At the r2SCAN+D3(BJ) level, hexagonal ordered Mo0.5W0.5Se2 (P-6m2) shows a mean atomic volume of 20.5 A^3/atom. At the PET-OMat-S (machine-learned potential) level, tetragonal Cd2GeSiP4 (I-4) (under 3 GPa pressure) shows a mean atomic volume of 21.5 A^3/atom. At the PBEsol level, cubic nickel (Pm-3n) shows a D(E) averaged from about 0.2 eV below to about 0.2 eV above EF of 1.999 states/eV per atom, a spin polarisation of the electronic states near the Fermi level of -79.61 % and a largest atomic spin magnetic moment of 0.620 μB. Experiment gives Ni (Fm-3m) an ordered moment of 0.6 μB (for Ni, reduced to saturation at 0 K). According to PBEsol, monoclinic Ga3AlPN3 (Pm) (+1.6% [100] uniaxial strain) has a mean atomic volume of 13.2 A^3/atom. At the PET-MAD-S 1.6 (machine-learned potential) level, orthorhombic ZrZnInAl (Pmmm) shows a formation energy from the elements of -0.41 eV per atom. At the r²SCAN level, Hf3NbN4 (I4/mmm) shows a mean atomic volume of 11.4 A^3/atom. According to HSE06, rhombohedral Au3Cu2Sn (R32) has a min. optical phonon freq. at Γ (imag. as negative) of 12.01 cm^-1. According to r²SCAN, hexagonal LiCaP (P6_3/mmc) has a mean atomic volume of 19.3 A^3/atom. At the HSE06 level, hexagonal ordered Mo0.75W0.25Te2 (P-6m2) (remark: doubtful: it includes the strain energy of another functional's geometry) shows an E_mix (ref. MoTe2 and WTe2, both P-6m2) of -1.131 meV atom⁻¹. At the PBEsol level, NiAs-type IrSn (P63/mmc) shows a min. optical phonon freq. at Γ (imag. as negative) of 104.9 cm^-1. According to r²SCAN, tetragonal KC2S2 (I4/mmm) has a formation energy from the elements of -0.30 eV per atom. According to rVV10, SnS2 (R-3m) (remark: without LO-TO splitting) has a top zone-centre optical mode of 330 cm^-1. Measurements on SnS2 (P-3m1) find a highest zone-centre phonon of 339 cm⁻¹ (single crystal, room-temperature far-infrared reflectivity).